First-principles data

At the RPA@r2SCAN level, TiVN in P4/nmm shows a formation energy of -1.21 eV per atom.
At the HSEsol level, ordered Hf0.5Zr0.5RuSb in P-4m2 (+2.4% [110] uniaxial strain, lateral dimensions fixed) shows a calculated bandgap of 0.00 eV.
At the MACE-MPA-0 (machine-learned potential) level, SrAgGa3 in I4mm (remark: without LO-TO splitting) shows a highest Γ-point phonon frequency of 167 cm⁻¹.
As measured, unstrained RuAl (Pm-3m) has a volume of 13.39 Å³/atom (diffraction). At the r²SCAN level, CsCl-type ruthenium aluminide (+0.5% isotropic strain within the (110) plane) shows a cell volume per atom of 13.3 Å³/atom.
According to PBEsol+DMFT, Co4Ni4AsP3 in I4mm has a calculated bandgap of 0.00 eV.
At the MACE-MPA-0 (machine-learned potential) level, NbPt in Amm2 shows a wavenumber of the lowest-lying optical phonon at the Brillouin zone centre (negative if imaginary) of 76.51 cm⁻¹.
At the GGA-PBEsol level, orthorhombic tin monosulfide in Pnma (-1% isotropic strain within the (100) plane) (remark: doubtful: it relaxed to a cell whose proportions differ from the given one's by over 8%; without LO-TO splitting) shows a highest Γ-point phonon frequency of 273 cm⁻¹.
At the r2SCAN+SOC level, WTaRh6 in P-6m2 shows an average DOS within approximately ±0.2 eV of the Fermi level of 0.624 states/eV per atom.
According to r²SCAN, Zr3Cu in P4/mmm (remark: doubtful) has a mean magnitude of the group velocity on the Fermi surface of 2.745 10⁵ m/s.
At the HSE level, MgCuGa in I4mm (remark: doubtful: it includes the strain energy of another functional's geometry) shows a formation energy of -0.10 eV per atom.
When GaS (P63/mmc) is measured, the electron mobility is 12 cm²/(V s) (Hall mobility) and the hole mobility is 80 cm²/(V s). At the PBEsol on HSE06 bands + SOC level, gallium(II) sulfide (GaS) in R3m shows an isotropic average of the electron mobility at T = 300 K of 92.53 cm²/(V s), an electron mobility perpendicular to the c axis at 300 K of 96.94 cm²/(V s), an electron mobility μe in the c direction at 300 K of 83.71 cm²/(V s), a mean mobility of electrons parallel to the strained plane at T = 300 K of 96.94 cm²/(V s), an electron drift mobility at 300 K, perpendicular to the strain plane of 83.71 cm²/(V s) and a 300 K hole mobility μp, avg. over crystal directions of 66.93 cm²/(V s).
At the PET-OMAD-S (machine-learned potential) level, Cd3Sn2Se4Te in R3m shows a cell volume per atom of 24.8 Å³/atom.
At the r2SCAN+D3(BJ)-ATM level, Ba3SiSe4O in R3m shows a frequency of the highest optical mode at Γ in the computed cell of 885.4 cm⁻¹.
At the GGA-PBEsol level, ordered PbSi0.5Ge1.5 in Cm (pressure: 6 GPa) shows an average DOS within approximately ±0.2 eV of the Fermi level of 0.084 states/eV per atom.
According to HISS, Al3Ga2Sb2As3 in Cm (+1% biaxial strain in the (001) plane, other dimensions held) has a calculated bandgap of 1.74 eV.
At the PET-OMat-S (machine-learned potential) level, CoCu4 in C2/m shows a cell volume per atom of 11.6 Å³/atom.